crystal, symmetry, system, expt., theory, shear modulus [GPa], Young's modulus [GPa]
ordered CuI0.5Cl0.5, #115, -, -, r2SCAN+rVV10, 12, 34
ordered W0.75Mo0.25O2, #1, NM calculation, -, DFT-r2SCAN, 126, 327
Ti5Se4, #87, -, -, DFT-r2SCAN, 44, 113
Sn2SiO6, #136, -, -, DFT-PBE, 107.2, 273
potassium hexafluororuthenate(V), #166, -, -, DFT-r2SCAN, 10, 26
Li2CuP, #194, -, -, DFT-PBE, 45, 109
ScIr3, P4/mmm, -, -, DFT-r2SCAN, 142, 361
La2(CN2)3, #167, -, -, r2SCAN+rVV10, 11.9, 33.7
LuTc2, #194, -, -, DFT-r2SCAN, 25, 72
RhPtAg2Cd4, #99, -, -, r2SCAN+rVV10, 34.5, 94.3
NaRhTl2, #63, -, -, DFT-r2SCAN, 18, 47
M-yttrium tantalate, #15, -, "YTaO4 (P2/c): Young's modulus = 182 GPa (film, nanoindentation)", DFT-r2SCAN, 77, 199
Pr3MgAu5, #193, -, -, DFT-r2SCAN, 19, 54
ordered Hg0.5Cd0.5Te, #19, -, -, r2SCAN+rVV10, 10.8, 27.9
Gd2Au2Sn, #136, -, -, DFT-r2SCAN, 33, 87
WCoSi, Imma, -, -, DFT-r2SCAN, 188, 469
Ruddlesden-Popper Sr3Mn2O7, -, NM calculation, -, DFT-PBE, 77, 198
beta-MoB, Cmcm, -, "MoB (α, I41/amd): Young's modulus = 345 GPa (298 K)", DFT-PBE, 193, 480
ScInF6, R-3, -, -, DFT-r2SCAN, 23, 43
SrMgBi, #139, NM calculation, -, DFT-r2SCAN, 25, 62
NbRh3, #221, NM calculation, -, DFT-r2SCAN, 159, 399
HfPdGa5, #123, -, -, DFT-r2SCAN, 35, 95
UCo2B2, #139, NM calculation, -, DFT-r2SCAN, 120, 301
YScSe3, #62, -, -, DFT-r2SCAN, 32, 84
LiPd5Be3Ga, #123, -, -, DFT-r2SCAN, 67, 177
Li6NiCl8, Fm-3m, -, -, r2SCAN+rVV10, 23, 56
monoclinic ruthenium tetraphosphide, -, -, -, DFT-PBE, 103, 252
K2PdTeO5, #11, -, -, DFT-r2SCAN, 20, 52
EuMg2, P6/mmm, -, -, DFT-PBE, 15, 38
EuPd2AuP, P4/nmm, -, -, DFT-r2SCAN, 35, 94
natisite-type Li2TiGeO5, -, -, -, r2SCAN+rVV10, 58, 147
TiVIn2, #123, NM calculation, -, DFT-r2SCAN, 64, 163